Simulation summary

| Formula | Symmetry | System | Theory | Remark | Result | measured |
|---|---|---|---|---|---|---|
| RuTiTaO6 | P42nm | -1.5% biaxial strain in the (001) plane, other dimensions held | PBEsol+DMFT | - | largest lasting magnetic moment of any d shell in the paramagnetic regime 0.900 μB; maximum equal-time d-shell moment 1.414 μB | - |
| Ti4TaCrB4 | P3m1, no. 156 | on the lattice of Ti4TaCrC4 | r²SCAN | - | calculated energy gap 0.00 eV | - |
| MgZnSeTe | Pmm2, no. 25 | - | PBEsol | - | cell volume per atom 27.3 Å³/atom | - |
| Zr4Mo4SiGe3 | Pm, no. 6 | - | PET-OMAD-S (machine-learned potential) | - | cell volume per atom 16.9 Å³/atom | - |
| Hg2STe | Pmc21, no. 26 | - | r²SCAN | - | cell volume per atom 30.6 Å³/atom | - |
| Y5Ti3N8 | R-3m, no. 166 | C2/m order with 50% unlike pairs | r²SCAN | - | crystallographic density D_x 5.838 g/cm^3; mean distance to the closest neighbouring atom 2.266 Å; unit-cell parameter a 6.541 Å; lattice constant c 16.13 Å | - |
| CsK2InBr4 | I4/mmm, no. 139 | - | GLLB-SC | - | average electron effective mass 0.60 m0 | - |
| C10H14FeN4O12 | P-1 | at 8 GPa | HSE06 | - | magnetic moment 0.10 μB per atom | - |
| MgTi3Fe8 | R3m, no. 160 | - | MACE-MPA-0 (machine-learned potential) | without LO-TO splitting | highest Γ-point phonon frequency 323 cm⁻¹ | - |
| Ta2WVTe8 | P3m1, no. 156 | -1.6% biaxial strain in the (0001) plane | rev-vdW-DF2 | - | spin polarisation near the Fermi level -3.43 %; max. atomic spin moment m_s 0.855 μB; direction-averaged in-plane stress σ_ip (positive for tension) -2.138 GPa | - |
| Mo2SnSi | R3m, no. 160 | - | PET-OMat-S (machine-learned potential) | - | cell volume per atom 16.9 Å³/atom | - |
| Ta2Sn | P63/mmc, no. 194 | - | SevenNet-0 (machine-learned potential) | - | G_VRH 21.27 GPa; Young's modulus (Voigt–Reuss–Hill average) 61.27 GPa; single-crystal elastic constant C11 210.9 GPa; single-crystal elastic constant C12 173.4 GPa; single-crystal elastic constant C13 114.7 GPa; single-crystal elastic constant C33 321.0 GPa | - |
| double perovskite Ba2MoNiO6 | - | - | DD-PBE0 | not the ground state | max. atomic spin moment m_s 1.674 μB | ordered moment 2.04 μB (for Ni, neutron powder diffraction) |
| CuCr5Se8 | F-43m, no. 216 | -1.2% biaxial strain in the (001) plane | r²SCAN | - | crystallographic density D_x 5.546 g/cm^3; mean distance to the closest neighbouring atom 2.442 Å; minimum first-shell coordination distance d_min of Cr 2.431 Å; longest Cr–neighbour distance in the first coordination sphere 2.555 Å; strain component in the direction normal to (001) 1.654 % | - |
| dicobalt silicide | P63/mmc, no. 194 | - | r²SCAN | - | crystallographic density D_x 7.813 g/cm^3; mean distance to the closest neighbouring atom 2.287 Å; unit-cell parameter a 3.851 Å; lattice constant c 4.829 Å; average first-shell bond length around the Co site 2.463 Å | Co2Si (Pnma): density 7.46 g/cm³ (X-ray) |
| RuSi2 | P4/mmm, no. 123 | - | r²SCAN | - | ΔH_f -0.40 eV per atom | RuSi2 (phase not stated): formation enthalpy -16 kcal/mol (298 K) |
| ordered inverse spinel zinc orthotitanate | - | +1.5% biaxial strain in the (001) plane | PBEsol | - | strain energy 2.564 meV/atom; direction-averaged in-plane stress σ_ip (positive for tension) 2.680 GPa | - |
| strontium orthogermanate | Fddd, no. 70 | -0.8% uniaxial strain along [100] | PBEsol | - | cell volume per atom 15.8 Å³/atom | - |
| C10H18Br2N4S2Sn | P-1, no. 2 | at 2 GPa | rVV10 | without LO-TO splitting | highest Γ-point phonon frequency 3300 cm⁻¹ | - |
| DyPtSb | I-4m2, no. 119 | - | PBEsol | - | unit-cell parameter a 4.620 Å; lattice constant c 6.558 Å; crystallographic density D_x 11.37 g/cm^3; mean distance to the closest neighbouring atom 2.833 Å; minimum first-shell coordination distance d_min of Dy 2.833 Å; longest Dy–neighbour distance in the first coordination sphere 2.833 Å | - |
| Sn2Ge3SSe4 | R3m, no. 160 | +1.2% biaxial strain in the (10-10) plane | HSE06 | - | cell volume per atom 24.8 Å³/atom | - |
| Rb2KHg3Bi2 | R-3m | on the lattice of Rb2KAu3Bi2 | SOGGA | - | density of electronic states g(E) within roughly 0.2 eV on either side of the Fermi level 0.745 states/eV per atom | - |
| YRu2NiGa4 | R-3m | - | HSE03 | - | cell volume per atom 15.9 Å³/atom | - |
| YInCO | P63mc, no. 186 | - | PBEsol | without LO-TO splitting | highest Γ-point phonon frequency 561 cm⁻¹ | - |